First-principles data

HSE06+BSE gives Ba2GeSiN4 (I-4) a real part of the complex refractive index at 589 nm with excitonic effects of 2.507. HSE06+BSE predicts that tetragonal B2NAs (I-42d, no. 122) (on the lattice of B2NP) has a real part of the complex refractive index at 589 nm with excitonic effects of 2.903. HSE06+BSE gives orthorhombic ZnTiO3 (Pnma, no. 62) a real part of the complex refractive index at 589 nm with excitonic effects of 2.608. HSE06+BSE predicts that rhombohedral YLaAl2O6 (R-3, no. 148) has a real part of the complex refractive index at 589 nm with excitonic effects of 1.914. In experiments on unstrained MgTa2O6 (P42/mnm), the refractive index is 2.07 (in the basal plane, direct focusing in a polarizing microscope). HSE06+BSE gives MgTa2O6 (P42/mnm) (+3% biaxial strain in the (001) plane) a real part of the complex refractive index at 589 nm with excitonic effects of 2.321. When SnO2 (P42/mnm) is measured, the refractive index is 2 (mean index). G0W0+BSE predicts that cassiterite (SnO2) has a real part of the complex refractive index at 589 nm with excitonic effects of 2.063. G0W0+BSE predicts that Sr2OTe (P4/nmm) (on the lattice of Ba2OTe) has a real part of the complex refractive index at 589 nm with excitonic effects of 2.359. HSE06+BSE predicts that GaGeO3 (P-31m) (-3.6% uniaxial strain along [11-20]) has a real part of the complex refractive index at 589 nm with excitonic effects of 1.960. HSE06+BSE predicts that tetragonal ordered Al0.5In0.5O (I4mm, no. 107) (-1% uniaxial strain along [110]) has a real part of the complex refractive index at 589 nm with excitonic effects of 2.491. HSE06+BSE gives monoclinic Lu2Si2S7 (C2/m, no. 12) a real part of the complex refractive index at 589 nm with excitonic effects of 2.651. HSE06+BSE gives monoclinic HfSn3O8 (C2/m, no. 12) a real part of the complex refractive index at 589 nm with excitonic effects of 2.033. HSE06+BSE predicts that rhombohedral BiGaO3 (R3c, no. 161) has a real part of the complex refractive index at 589 nm with excitonic effects of 2.572. Measurements on unstrained BN (zincblende, F-43m) find a refractive index of 2.117 (nominally at 540-590 nm). HSE06+BSE predicts that BN (F-43m) (+1.6% biaxial strain in the (110) plane) has a real part of the complex refractive index at 589 nm with excitonic effects of 2.255. HSE06+BSE predicts that rhombohedral BSe (R-3m, no. 166) (on the lattice of BS) has a real part of the complex refractive index at 589 nm with excitonic effects of 3.016. As measured, MgSe (phase not stated) has a refractive index of 2.44 (at 589 nm). G0W0+BSE gives wurtzite MgSe (P6_3mc, no. 186) a real part of the complex refractive index at 589 nm with excitonic effects of 2.240. HSE06+BSE gives Na2InGaS4 (I-4) a real part of the complex refractive index at 589 nm with excitonic effects of 2.387. G0W0+BSE predicts that triclinic Mg6SO3Se2 (P1, no. 1) (at 3 GPa) has a real part of the complex refractive index at 589 nm with excitonic effects of 2.138. HSE06+BSE gives orthorhombic Be2PN3 (Cmc2_1, no. 36) a real part of the complex refractive index at 589 nm with excitonic effects of 2.182. G0W0+BSE gives rhombohedral Sn2HfSiO6 (R3, no. 146) (-3% biaxial strain in the (0001) plane, other dimensions held) a real part of the complex refractive index at 589 nm with excitonic effects of 2.225. HSE06+BSE gives trigonal LiHf2N3 (P-3m1, no. 164) a real part of the complex refractive index at 589 nm with excitonic effects of 2.941. HSE06+BSE gives NaLi3Be2Te2S2 (Cm) a real part of the complex refractive index at 589 nm with excitonic effects of 2.614. G0W0+BSE predicts that Ba2CdH6 (Fm-3m) has a real part of the complex refractive index at 589 nm with excitonic effects of 2.413. As measured, Sr2SiO4 (phase not stated) has a refractive index of 1.722 (at 656.3 nm, least principal value). HSE06+BSE predicts that tetragonal Sr2SiO4 (I4/mmm, no. 139) has a real part of the complex refractive index at 589 nm with excitonic effects of 2.001. In the lab, Zn2SiO4 (R-3) shows a refractive index of 1.72. HSE06+BSE predicts that tetragonal Zn2SiO4 (I-42m, no. 121) has a real part of the complex refractive index at 589 nm with excitonic effects of 1.822. HSE06+BSE predicts that cubic BaSrLuAsO6 (F-43m, no. 216) has a real part of the complex refractive index at 589 nm with excitonic effects of 2.091. Experiment gives Pb3O4 (phase not stated) a refractive index of 2.42 (powder, at 589 nm, pigment). HSE06+BSE gives monoclinic Pb3O4 (P2_1/c, no. 14) a real part of the complex refractive index at 589 nm with excitonic effects of 2.781. HSE06+BSE gives orthorhombic Sr4SiGeO8 (F222, no. 22) a real part of the complex refractive index at 589 nm with excitonic effects of 1.832. G0W0+BSE predicts that rhombohedral InGaZnO4 (R3m, no. 160) (at 2.5 GPa) has a real part of the complex refractive index at 589 nm with excitonic effects of 2.015. G0W0+BSE predicts that tetragonal MgZn2S3 (P-4m2, no. 115) has a real part of the complex refractive index at 589 nm with excitonic effects of 2.370. HSE06+BSE gives tetragonal Li4OBr2 (I4/mmm, no. 139) a real part of the complex refractive index at 589 nm with excitonic effects of 2.020. HSE06+BSE gives tetragonal LiAlSe2 (I-42d, no. 122) (on the lattice of LiAlS2) a real part of the complex refractive index at 589 nm with excitonic effects of 2.458. HSE06+BSE predicts that orthorhombic CdB2O4 (Cccm, no. 66) has a real part of the complex refractive index at 589 nm with excitonic effects of 1.878.